{"formula": "Ba3SrCo2O9", "sg": "P-3m1", "xc": "r2SCAN", "mean atomic volume [A^3/atom]": 14.4}
{"formula": "HfPtSe4", "sg": "P1", "xc": "r2SCAN+D3(BJ)", "mean atomic volume [A^3/atom]": 23.6}
{"formula": "CdHg3MgS5", "sg": "R3m", "case": "under an applied pressure of 1.5 GPa", "xc": "r2SCAN", "mean atomic volume [A^3/atom]": 24.7}
{"formula": "ZrRuSi", "sg": "P-62m", "case": "uniaxial [11-20] strain of +4.5%", "xc": "PBEsol", "mean atomic volume [A^3/atom]": 15.9, "expt.": "unstrained ZrRuSi (P-62m): volume 15.78 Å³/atom (diffraction)"}
{"formula": "InGa3N4", "sg": "R3m", "xc": "AM05", "mean atomic volume [A^3/atom]": 12.6}
{"formula": "ZrO2", "sg": "Pca21", "xc": "rigid-ion Morse (force field)", "mean atomic volume [A^3/atom]": 11.4, "expt.": "volume 11.28 Å³/atom (diffraction)"}
{"formula": "Nb6AlGa", "sg": "P-4m2", "xc": "r2SCAN", "mean atomic volume [A^3/atom]": 17.3}
{"formula": "C14H30Cl2N4O8", "sg": "P1", "case": "under an applied pressure of 2 GPa", "xc": "r2SCAN+D3(BJ)", "mean atomic volume [A^3/atom]": 7.5, "expt.": "C14H30Cl2N4O8 (P1) at ambient pressure: volume 8.63 Å³/atom (293 K, diffraction)"}
{"formula": "orthorhombic lanthanum lutetium oxide", "xc": "SevenNet-0 (machine-learned potential)", "mean atomic volume [A^3/atom]": 14.7}
{"formula": "ScYAl2N4", "sg": "Cmmm", "case": "at 6 GPa", "xc": "r2SCAN", "mean atomic volume [A^3/atom]": 10.7}
{"formula": "Cd2Zn2S3Se", "sg": "R3m", "xc": "HSE06", "mean atomic volume [A^3/atom]": 23.5}
{"formula": "LaCoSn4", "sg": "Cmcm", "xc": "PBEsol", "mean atomic volume [A^3/atom]": 22.8}